Calculations on a freestanding sheet of MnPtSe4 (manganese platinum selenide) in C2/m (1-layer slab) with r2SCAN+rVV10 (remark: not the ground state) yield a calculated VBM–CBM gap of 0.37 eV. With HSE06, we obtain for Sc3CuZn3Si2 (scandium copper zinc silicide) in P-62m a calculated VBM–CBM gap of 0.00 eV. With LDA, we obtain for a (100) slab of TiSi2-type Al2Ru (slab thickness = 8.2 Å) (remark: doubtful: it includes the strain energy of another functional's geometry) a surface energy of 2.64 J m-2. With PBEsol+DMFT, we obtain for perovskite NbCaO3 a long-time d-shell moment in the paramagnet (maximum over sites) of 0.273 μB, a largest instantaneous d-shell magnetic moment of 1.498 μB and an effective mass enhancement of 1.312. Calculations on a germanium-for-aluminum substitution in InGa4AlSb6 (indium gallium aluminum antimonide) in Pm (sublattice concentration 1/4) with r2SCAN yield a lattice parameter a of 7.650 angstrom, a b of 4.405 angstrom, a length of lattice vector c of 10.74 angstrom, an average distance from the impurity site to the 4 nearest atoms of 2.712 angstrom and a per-atom volume change ΔV/V0 of 0.746 %. Calculations on Y4CSn2 in I4/mmm with HISS yield a calculated VBM–CBM gap of 0.00 eV. With r2SCAN+SOC, we obtain for Ti2Nb2GaC3 (titanium niobium gallium carbide) in P63/mmc a ΔHf of -0.83 eV/atom. With r2SCAN, we obtain for a (100) slab of LaNiRhSn2 intermetallic in P4/nmm (slab thickness = 8.8 Å) a surface energy of 1.16 J m-2. With HSE12s, we obtain for Ba4Rh2AuZn in P-6m2 a density of states within about 0.4 eV of the Fermi energy of 0.663 states/eV per atom. Calculations on a freestanding sheet of SrBi2O4 (strontium bismuth oxide) in R-3m (2 ML) with rVV10 yield an average electron effective mass of 1.84 mₑ. Calculations on CoCu in Pmma with EAM (force field) yield a volume per atom of 11.5 Å3/atom. Calculations on a (11-20) slab of SrCrF6 (strontium chromium fluoride) in R-3m (slab thickness = 7.1 Å) with vdW-DF2 yield an E_vac − E_CBM of 7.36 eV. Calculations on the (11-20) surface of PdAuNiSn2 in P3m1 (4.4 Å film) with PBEsol yield a WF of 4.61 eV. Calculations on a silicon-for-gallium substitution in In3Ga2AlAs6 (indium gallium aluminum arsenide) in Pmm2 (sublattice concentration 1/4) with r2SCAN+SOC (remark: doubtful) yield a substitutional energy of 1.49 eV. With r2SCAN, we obtain for the neutral carbon interstitial in Ca8As5Se in I-4 (supercell of 28 atoms) a largest displacement magnitude among host-lattice atoms of 0.443 angstrom. Calculations on a gallium-for-tin substitution in Tl2Sn2S3 (thallium tin sulfide) in C2/c (sublattice concentration 1/8) with r2SCAN yield a substitutional energy of 0.92 eV. Calculations on As substituting for Sn (site 5 of 6) in Sn3Ge3Si in Cm (1 in 18) with r2SCAN yield a substitutional energy of 0.56 eV. With PBEsol, we obtain for a zinc-for-gold substitution in Pd3Au2In2 intermetallic in R-3m (sublattice concentration 1/8) a density of states within about 0.4 eV of the Fermi energy of 0.347 states/eV per atom. Calculations on the (11-20) surface of BaPtTe in P63/mmc (4.6 Å film) with PBEsol (remark: doubtful: the gap is so narrow that the bands may be crossed or inverted) yield a calculated minimum vertical band gap of 0.098 eV. Calculations on PdRhLaSbAs in P4/nmm with PBEsol yield a density of states within about 0.2 eV of the Fermi energy of 0.440 states/eV per atom, a shear modulus (VRH average) of 41.29 GPa, an E_VRH of 111.8 GPa, a C11 of 190.9 GPa, a C12 of 87.17 GPa and a C13 of 100.3 GPa. Calculations on Li2O (lithium oxide) in Fm-3m with r2SCAN yield a volume per atom of 8.0 Å3/atom. In experiments on Li2O (Fm-3m), the volume is 8.23 Å³/atom (diffraction). With GAM, we obtain for Ba2Pt3ZnSi4 (barium platinum zinc silicide) in P-4m2 a density of states within about 0.4 eV of the Fermi energy of 0.456 states/eV per atom. Calculations on a (10-11) slab of Lu2O3 (lutetium oxide) in R-3c (slab thickness = 9.2 Å) with PBEsol yield an ionization potential of 5.07 eV. With r2SCAN+SOC, we obtain for a (10-10) slab of Nb2ZrCN2 in P-3m1 (slab thickness = 10.9 Å) (remark: doubtful: it includes the strain energy of another functional's geometry) a surface energy of 2.31 J m-2.